We ran PET-OMAD-S (machine-learned potential) on ScSi2NbTe8 (space group Cm) and found that its Hill shear modulus is 19.50 GPa, its Young's modulus E in the Hill approximation is 48.16 GPa, its maximum zone-centre vibrational frequency of the computational cell is 340.3 1/cm, its isotropic Poisson ratio (VRH) is 0.235, its longitudinal wave velocity of the polycrystalline aggregate is 3.005 km/s and its speed of sound (shear waves, polycrystal) is 1.768 km/s. When epsilon-FeSi (space group P213) is calculated with HSE06 (remark: doubtful: the step to a band edge, which was taken from another method's bands, may not hold here), the computed smallest direct gap is 1.434 eV. Measurements on it find a smallest direct gap of 0.07 eV (cubic FeSi (B20), single crystal, 7 K, spectroscopic ellipsometry). We ran r2SCAN+SOC on the (110) surface of LaAg2 (space group Imma) (8.0 Å film) and found that its electronic DOS in a window of about ±0.2 eV centered on the Fermi energy is 0.836 states/eV per atom. When neutral vanadium on the Nb site in TaNbVN3 (space group Amm2) (30-atom supercell) is calculated with PBE, the mean radial shift ⟨Δr⟩ of the defect's first neighbours (negative if inward) is -0.032 angstrom and the greatest distance moved by any host atom is 0.036 angstrom.